Computed values

GeSi5 (space group C2/m), +3.6% biaxial strain in the (100) plane by Tersoff (force field) → V/N 21.4 A^3/atom
BiSbSe₄Sn (space group R3m, #160), -2% [0001] uniaxial strain by revTPSS → DOS near E_F (about ±0.2 eV) 0.373 states/eV per atom
CoCu₂S₄Si (space group I4̄2m, #121) by optB88-vdW → magnetic moment 0.00 μB/atom
CuPt-ordered In2AsSb (space group R3m) by PET-MAD-S 1.6 (machine-learned potential) → V/N 31.6 A^3/atom
CrS₄Ta (space group Cmmm, #65) by GGA-PBE → magnetic moment 0.44 μB/atom
LuO₇ScZr₂ (space group Imma, #74) by GGA-PBEsol → lowest q = 0 optical phonon frequency ν_opt (minus sign if imaginary) -166.5 1/cm
Co₇Fe (space group Cmm2, #35), -1% [010] uniaxial strain by GGA-PBE → DOS near E_F (about ±0.2 eV) 0.874 states/eV per atom, electron spin polarization in an energy window around E_F -64.28 %, largest atomic spin magnetic moment 2.538 μ_B, energy relative to the unstrained structure 1.160 meV atom⁻¹, tension-positive uniaxial stress -3.408 GPa
KAg2PS4 (space group I-42m) by GGA-PBE → V/N 23.4 A^3/atom [experiment: volume = 22.56 Å³/atom (diffraction)]